{"compound": "NaCuV2O6", "space_group": "C2/c", "method": "r²SCAN", "cell volume per atom [Å^3/atom]": 13.3}
{"compound": "alpha-Ti3SiC2", "experiment": "volume = 11.96 Å³/atom (diffraction)", "method": "PBE", "cell volume per atom [Å^3/atom]": 12.1}
{"compound": "Li2B2Se5", "space_group": "No. 15", "experiment": "volume = 18.25 Å³/atom (diffraction)", "method": "r²SCAN", "cell volume per atom [Å^3/atom]": 18.6}
{"compound": "NaYTe2", "space_group": "No. 160", "method": "r²SCAN", "cell volume per atom [Å^3/atom]": 32.5}
{"compound": "NaZnPO4", "space_group": "No. 74", "experiment": "NaZnPO4 (P21/c): volume = 12.75 Å³/atom (diffraction)", "method": "r²SCAN", "cell volume per atom [Å^3/atom]": 11.9}
{"compound": "Mn2CrTiS6", "space_group": "No. 5", "method": "r²SCAN", "cell volume per atom [Å^3/atom]": 18.4}
{"compound": "LaCuOS", "space_group": "P4/nmm", "experiment": "volume = 17.00 Å³/atom (diffraction)", "method": "PBE", "cell volume per atom [Å^3/atom]": 17.1}
{"compound": "BaSrMn4As4", "space_group": "No. 123", "method": "r²SCAN", "cell volume per atom [Å^3/atom]": 22.6}